DFT results

Q: What does PBEsol give for T2-V5B2Si (under uniaxial strain of +1.2% in the [100] direction)?
A: The volume is 11.1 Å³/atom.
When unstrained V5B2Si (I4/mcm) is measured, the volume is 11.38 Å³/atom (diffraction).

Q: What does PET-OMat-S (machine-learned potential) give for HgMgSeTe in P4/mmm?
A: The volume is 25.7 Å³/atom.

Q: What does MACE-MPA-0+D3(BJ) (machine-learned potential) give for rock-salt RbBr in Fm-3m?
A: The volume is 40.4 Å³/atom.
Experiment gives RbBr (Fm-3m) a volume of 40.65 Å³/atom (diffraction).

Q: What does PBEsol give for SnSi6C7 in R3m (under uniaxial strain of -2.4% in the [0001] direction)?
A: The volume is 10.9 Å³/atom.

Task: estimate the r2SCAN result for Co2CrGa in Fm-3m.
Answer: volume 11.4 Å³/atom
Experimentally, it has a volume of 12.23 Å³/atom (diffraction).

Q: What does SevenNet-l3i5 (machine-learned potential) give for Sr2ZrHfO6 in Amm2?
A: The volume is 14.5 Å³/atom.

Task: estimate the SevenNet-0+D3(BJ) (machine-learned potential) result for BiAlO3 in R3m.
Answer: volume 13.1 Å³/atom

Q: What does rVV10 give for Ca2SnGeF8 in P4mm?
A: The volume is 14.3 Å³/atom.

Q: What does PET-MAD-S 1.6 (machine-learned potential) give for 2H-InAs?
A: The volume is 28.4 Å³/atom.
Measurements on InAs (F-43m) find a volume of 27.79 Å³/atom (diffraction).

Task: estimate the PET-OMat-S (machine-learned potential) result for TaNb2Ru9 in Cmmm (+1.6% biaxial strain in the (100) plane).
Answer: volume 15.1 Å³/atom

Task: estimate the r2SCAN result for Pd8Ge3Si in P-6m2.
Answer: volume 14.8 Å³/atom

Task: estimate the PBEsol result for InPtAgGa in F-43m.
Answer: volume 17.3 Å³/atom

Task: estimate the PBEsol result for Mn2GaAlPb2 in P4mm.
Answer: volume 18.3 Å³/atom

Task: estimate the r2SCAN result for Nb4TiN5 in I4/mmm (under biaxial strain of +1% in the (100) plane).
Answer: volume 10.6 Å³/atom

Q: What does r2SCAN give for Ge3TiO8 in C2/m?
A: The volume is 9.6 Å³/atom.

Task: estimate the PET-OMAD-S (machine-learned potential) result for Hf2ZrTi2N5 in Imm2 (+1% biaxial strain in the (001) plane).
Answer: volume 10.8 Å³/atom